Calculated properties

We ran GGA-PBEsol on wurtzite gallium phosphide and found that its V/N is 20 Å³/atom. In the lab, GaP (F-43m) shows a volume of 20.24 Å³/atom (diffraction).
We ran r²SCAN on tetragonal Ag4CuAuN2Te8 (No. 81) and found that its V/N is 26 Å³/atom.
When triclinic In6Ga2Te6SeS (No. 1) is calculated with GGA-PBEsol, the V/N is 26 Å³/atom.
We ran PET-OMat-S (machine-learned potential) on trigonal NbMo3Cu2Al6 (No. 156) and found that its V/N is 15 Å³/atom.
When Ga3AlP3Sb (R3m) is calculated with MACE-MPA-0 (machine-learned potential), the V/N is 23 Å³/atom.
We ran GGA-PBEsol on tetragonal Zn2SSe (No. 122) and found that its V/N is 21 Å³/atom.
When monoclinic Y3Sc3In2N8 (No. 10) is calculated with r²SCAN, the V/N is 13 Å³/atom.
When trigonal Pt3CuAl6 (No. 156) is calculated with GGA-PBEsol, the V/N is 16 Å³/atom.